Computed values

Compound; Space group; Case; measured; Method; Result
HfZr3O8; #21; -; -; LAK; computed smallest direct gap 4.711 eV
AgInZnSiTe4; I-4; -; -; HSE; computed smallest direct gap 1.433 eV
In2S3; #8; -; In2S3 (β, I41/amd): smallest direct gap = 2.03 eV (300 K, optical); r²SCAN; computed smallest direct gap 1.268 eV
C3H5ClN2S; #14; -; -; HSE06+D3; "computed smallest direct gap 5.434 eV; directional harmonic mean hole mass ⟨1/m_h*⟩⁻¹ 3.604 mₑ"
Sc3Ag3Te2Se4; C2/m; +1.12% shear strain between [001] and [010]; -; HSE; "computed smallest direct gap 1.802 eV; E(ε) − E(0) 0.101 meV atom⁻¹; stress in shear 0.121 GPa"
Li3SbS3; #148; biaxially strained by +2% in the (0001) plane; -; HSE; computed smallest direct gap 2.958 eV
C4H9Cl2F3O3PSeSb; P21/c; on the lattice of C4H9Cl2F3O3PSSb; -; HSE06+D3(BJ); "computed smallest direct gap 4.596 eV; directional harmonic mean hole mass ⟨1/m_h*⟩⁻¹ 2.914 mₑ"
CI3F; Pnma; at 4.5 GPa; -; HSE06+D3(BJ); computed smallest direct gap 2.589 eV
KMg4PAs2; #123; -; -; GW (G0W0 from r²SCAN); computed smallest direct gap 2.347 eV
MgCd2Cl6; C2/m; -; -; rVV10; computed smallest direct gap 3.469 eV
chalcopyrite CdSnP2; #122; +3% biaxial strain in (001), no Poisson relaxation; unstrained CdSnP2 (chalcopyrite, I-42d): band gap = 1.17 eV (direct, lowest interband transition A); HSE; "computed smallest direct gap 0.844 eV; E(ε) − E(0) 18.48 meV atom⁻¹; average of the two in-plane principal stresses (tension taken as positive) 3.807 GPa"
BiNbO4; I41/amd; -; BiNbO4 (P-1): band gap = 3.36 eV (powder, diffuse reflectance); GGA-PBEsol; computed smallest direct gap 3.208 eV
InGa4AlP6; #25; +3% uniaxial deformation along [001], cell otherwise fixed; -; r²SCAN; computed smallest direct gap 1.835 eV
Ag5F4Br; I4/m; -; -; HSE; computed smallest direct gap 1.871 eV
ZnY2GeN4; I-42m; -; -; LDA; computed smallest direct gap 1.733 eV
SrP2PtO6; #148; same cell size and shape as SrB2PtO6; -; HSE; "computed smallest direct gap 2.789 eV; median optical transition energy 8.212 eV"